formula & symmetry & system & theory & remark & calculated energy band gap [eV] & expt. \\
\hline
SrCa$_{4}$Ag$_{5}$ & P4/mmm & +0.5% biaxial strain in the (001) plane & hybrid DFT (HSE06) & - & 0.00 & - \\
OsIn$_{3}$ & P4$_{2}$/mnm & - & N12 & - & 0.46 & - \\
NaLiZnS$_{2}$ & P3m1 & - & hybrid DFT (HSE06) & - & 3.04 & NaLiZnS2 (alloy, P-3m1): band gap = 3.41 eV (UV-Vis transmission) \\
Ba$_{2}$CrNbO$_{6}$ & Fm$\bar{3}$m & -0.8% uniaxial strain along [111] & DFT (PBEsol) & not the ground state & 0.51 & - \\
C4H6I2N2Zn & Cmcm & - & MS1 & - & 4.41 & - \\
C$_{5}$Cl$_{3}$MnO$_{5}$Sn & P2$_{1}$/c & +2% biaxial strain in the (001) plane & hybrid DFT (HSE06) & - & 4.68 & - \\
YRu$_{2}$NiGa$_{4}$ & R$\bar{3}$m & on the lattice of YCo2NiGa4 & HSE03 & - & 0.00 & - \\
Sn$_{4}$SiCGe$_{4}$ & P1 & +0.5% biaxial strain in the (001) plane & hybrid DFT (HSE06) & - & 0.34 & - \\